{"compound": "zinc cobalt nickel oxide (ZnCoNiO₄)", "space_group": "#74", "method": "GGA-PBE", "density [g/cm³]": 5.912, "mean distance to the nearest neighbour [Å]": 1.924, "lattice constant a [Å]": 5.732, "lattice constant b [Å]": 5.767, "lattice constant c [Å]": 8.396, "mean distance from the Co site to its 6 nearest neighbours [Å]": 1.916}
{"compound": "NaHTa₂O₆", "space_group": "#146", "method": "GGA-PBE", "density [g/cm³]": 6.205, "mean distance to the nearest neighbour [Å]": 1.846, "lattice constant a [Å]": 5.165, "lattice constant c [Å]": 16.75, "mean distance from the Na site to its 3 nearest neighbours [Å]": 2.395}
{"compound": "B3AlN3As", "space_group": "P3m1", "method": "GGA-PBEsol", "density [g/cm³]": 4.177, "mean distance to the nearest neighbour [Å]": 1.711, "lattice constant a [Å]": 2.603, "lattice constant c [Å]": 23.90, "mean distance from the B site to its first shell of neighbours [Å]": 1.582}
{"compound": "Nb-Zn compound Nb₃Zn", "space_group": "#25", "method": "GGA-PBEsol", "density [g/cm³]": 8.481, "mean distance to the nearest neighbour [Å]": 2.652, "lattice constant a [Å]": 2.652, "lattice constant b [Å]": 4.786, "lattice constant c [Å]": 5.308, "mean distance from the Nb site to its 12 nearest neighbours [Å]": 2.891}
{"compound": "Pb2HgSe3", "space_group": "P-3m1", "method": "GGA-PBE", "density [g/cm³]": 8.404, "mean distance to the nearest neighbour [Å]": 2.946, "lattice constant a [Å]": 8.456, "lattice constant c [Å]": 5.436, "mean distance from the Pb site to its first shell of neighbours [Å]": 2.996}
{"compound": "lithium vanadium niobium oxide (Li₂VNbO₆)", "space_group": "#225", "method": "r2SCAN meta-GGA", "density [g/cm³]": 3.810, "mean distance to the nearest neighbour [Å]": 2.031, "lattice constant a [Å]": 7.620, "mean distance from the V site to its 6 nearest neighbours [Å]": 1.851}
{"compound": "TiZrCaBaO₆", "space_group": "#216", "method": "GGA-PBEsol", "density [g/cm³]": 5.231, "mean distance to the nearest neighbour [Å]": 2.147, "lattice constant a [Å]": 8.061, "mean distance from the Ca site to its 12 nearest neighbours [Å]": 2.851}
{"compound": "Zn₂Sn₂Se₃Te", "space_group": "#123", "method": "r2SCAN meta-GGA", "density [g/cm³]": 6.277, "mean distance to the nearest neighbour [Å]": 2.867, "lattice constant a [Å]": 5.734, "lattice constant c [Å]": 5.894, "mean distance from the Zn site to its 6 nearest neighbours [Å]": 2.894}
{"compound": "potassium lanthanum hafnium oxide (KLaHf₂O₆)", "space_group": "#121", "method": "r2SCAN meta-GGA", "density [g/cm³]": 7.756, "lattice constant a [Å]": 5.703}
{"compound": "SiPSe₃", "space_group": "#14", "method": "GGA-PBE", "density [g/cm³]": 3.645, "mean distance to the nearest neighbour [Å]": 2.286, "lattice constant a [Å]": 6.608, "lattice constant b [Å]": 8.298, "lattice constant c [Å]": 11.77, "β of the conventional cell [°]": 123.3}
{"compound": "barium scandium tantalum oxide (Ba₂ScTaO₆)", "space_group": "#123", "method": "GGA-PBE", "density [g/cm³]": 6.916, "mean distance to the nearest neighbour [Å]": 2.185, "lattice constant a [Å]": 4.131, "lattice constant c [Å]": 8.394, "mean distance from the Sc site to its 6 nearest neighbours [Å]": 2.122}
{"compound": "Lu-Ga-Pb compound LuGaPb", "space_group": "#74", "method": "GGA-PBE", "density [g/cm³]": 9.918, "mean distance to the nearest neighbour [Å]": 2.915, "lattice constant a [Å]": 5.283, "lattice constant b [Å]": 7.143, "lattice constant c [Å]": 8.020, "mean distance from the Pb site to its 12 nearest neighbours [Å]": 3.300}
{"compound": "BaPbZr2O6", "space_group": "P4/mmm", "method": "GGA-PBEsol", "density [g/cm³]": 7.201, "lattice constant a [Å]": 4.158}
{"compound": "ZnSe2O5", "space_group": "C2/c", "method": "GGA-PBEsol", "density [g/cm³]": 4.762, "mean distance to the nearest neighbour [Å]": 1.762, "lattice constant a [Å]": 7.950, "lattice constant b [Å]": 10.66, "lattice constant c [Å]": 5.581, "β of the conventional cell [°]": 116.6}
{"compound": "K4AsF", "space_group": "R-3m", "method": "GGA-PBEsol", "density [g/cm³]": 2.322, "mean distance to the nearest neighbour [Å]": 2.878, "lattice constant a [Å]": 5.734, "lattice constant c [Å]": 18.86, "mean distance from the K site to its first shell of neighbours [Å]": 3.446}
{"compound": "Ca2SiO4", "space_group": "P63mc", "method": "GGA-PBEsol", "density [g/cm³]": 2.979, "mean distance to the nearest neighbour [Å]": 1.774, "lattice constant a [Å]": 5.438, "lattice constant c [Å]": 7.497, "shortest distance from Ca to another atom [Å]": 2.002, "expt.": "density = 3.053 g/cm³ (α, single crystal, single-crystal diffraction), a = 5.419, c = 7.023 Å (α)"}
{"compound": "chromium zirconium nitride (CrZr₃N₄)", "space_group": "#166", "method": "GGA-PBE", "density [g/cm³]": 7.040, "mean distance to the nearest neighbour [Å]": 2.223, "lattice constant a [Å]": 3.208, "lattice constant c [Å]": 30.30, "mean distance from the Zr site to its 6 nearest neighbours [Å]": 2.278}
{"compound": "rubidium tungsten oxide (RbW₂O₆)", "space_group": "#227", "system": "-0.8% biaxial strain in the (001) plane", "method": "DFT-LDA", "density [g/cm³]": 6.867, "mean distance to the nearest neighbour [Å]": 2.052, "shortest distance from O to its first shell of neighbours [Å]": 1.907, "longest distance from O to its first shell of neighbours [Å]": 1.915, "strain normal to the (001) plane [%]": 0.584}
{"compound": "TaN", "space_group": "P63mc", "method": "GGA-PBEsol", "density [g/cm³]": 12.64, "mean distance to the nearest neighbour [Å]": 1.968, "lattice constant a [Å]": 3.124, "lattice constant c [Å]": 6.061, "mean distance from the Ta site to its 4 nearest neighbours [Å]": 2.062, "expt.": "TaN (ε, hexagonal B35): density = 14.3 g/cm³"}
{"compound": "Ge₄SSeTe₂", "space_group": "#1", "method": "rev-vdW-DF2", "density [g/cm³]": 5.406, "mean distance to the nearest neighbour [Å]": 2.596, "lattice constant a [Å]": 6.019, "lattice constant b [Å]": 6.023, "lattice constant c [Å]": 11.88}
{"compound": "lanthanum ruthenium iron oxide (LaRuFe₂O₆)", "space_group": "#146", "method": "GGA-PBE", "remark": "doubtful", "density [g/cm³]": 6.314, "mean distance to the nearest neighbour [Å]": 2.000, "lattice constant a [Å]": 5.348, "lattice constant c [Å]": 14.26, "mean distance from the La site to its 6 nearest neighbours [Å]": 2.488}
{"compound": "half-Heusler MnPdSb", "method": "GGA-PBEsol", "density [g/cm³]": 8.204, "mean distance to the nearest neighbour [Å]": 2.650, "lattice constant a [Å]": 6.120, "mean distance from the Pd site to its 8 nearest neighbours [Å]": 2.650, "expt.": "a = 6.285 Å"}
{"compound": "Pb3NiTe4", "space_group": "R3m", "method": "rev-vdW-DF2", "density [g/cm³]": 7.947, "mean distance to the nearest neighbour [Å]": 2.906, "lattice constant a [Å]": 4.208, "lattice constant c [Å]": 48.68, "mean distance from the Pb site to its 6 nearest neighbours [Å]": 3.256}
{"compound": "ScBSb₂", "space_group": "#38", "method": "GGA-PBEsol", "density [g/cm³]": 6.027, "mean distance to the nearest neighbour [Å]": 2.396, "lattice constant a [Å]": 20.16, "lattice constant b [Å]": 5.602, "lattice constant c [Å]": 5.843, "mean distance from the Sb site to its first shell of neighbours [Å]": 2.265}
{"compound": "A15 AuZr₃", "system": "+1% biaxial strain in the (110) plane", "method": "GGA-PBE", "density [g/cm³]": 9.178, "mean distance to the nearest neighbour [Å]": 2.843, "shortest distance from Zr to its first shell of neighbours [Å]": 2.762, "longest distance from Zr to its first shell of neighbours [Å]": 3.422, "strain normal to the (110) plane [%]": -0.929}
{"compound": "ω-molybdenum", "method": "GGA-PBEsol", "density [g/cm³]": 10.18, "mean distance to the nearest neighbour [Å]": 2.533, "lattice constant a [Å]": 4.627, "lattice constant c [Å]": 2.533, "mean distance from the Mo site to its first shell of neighbours [Å]": 2.838, "expt.": "Mo (cubic, Im-3m): density = 10.2 g/cm³"}
{"compound": "zirconium tin nitride (Zr₃Sn₃N₈)", "space_group": "#146", "method": "r2SCAN meta-GGA", "density [g/cm³]": 5.663, "mean distance to the nearest neighbour [Å]": 2.055, "lattice constant a [Å]": 10.69, "lattice constant c [Å]": 6.600, "mean distance from the Sn site to its 4 nearest neighbours [Å]": 2.062}
{"compound": "CdMg₃Se₂Te₂", "space_group": "#47", "method": "r2SCAN meta-GGA", "density [g/cm³]": 5.162, "mean distance to the nearest neighbour [Å]": 2.862, "lattice constant a [Å]": 4.090, "lattice constant b [Å]": 5.748, "lattice constant c [Å]": 8.189, "mean distance from the Cd site to its 6 nearest neighbours [Å]": 2.923}
{"compound": "ZrHfSiGeO₈", "space_group": "#8", "method": "GGA-PBE", "density [g/cm³]": 5.712, "mean distance to the nearest neighbour [Å]": 1.879, "lattice constant a [Å]": 10.69, "lattice constant b [Å]": 3.831, "lattice constant c [Å]": 7.566, "β of the conventional cell [°]": 110.8}
{"compound": "InGaAs2N4", "space_group": "P3m1", "method": "GGA-PBE", "density [g/cm³]": 5.687, "mean distance to the nearest neighbour [Å]": 2.014, "lattice constant a [Å]": 3.646, "lattice constant c [Å]": 9.901, "mean distance from the As site to its 4 nearest neighbours [Å]": 2.076}
{"compound": "Ga (gallium)", "space_group": "#69", "method": "PBE+D3(BJ)", "density [g/cm³]": 6.228, "mean distance to the nearest neighbour [Å]": 2.679, "lattice constant a [Å]": 3.871, "lattice constant b [Å]": 3.906, "lattice constant c [Å]": 9.837, "mean distance from the Ga site to its 3 nearest neighbours [Å]": 2.726, "expt.": "Ga (Cmce): density = 5.907 g/cm³ (at STP)"}
{"compound": "gray arsenic", "space_group": "#166", "system": "at 2 GPa, started as C2/m", "method": "PBE+D3(BJ)", "density [g/cm³]": 6.141, "mean distance to the nearest neighbour [Å]": 2.525, "shortest distance from As to another atom [Å]": 2.525, "expt.": "As (gray arsenic (α), R-3m) at ambient pressure: density = 5.73 g/cm³"}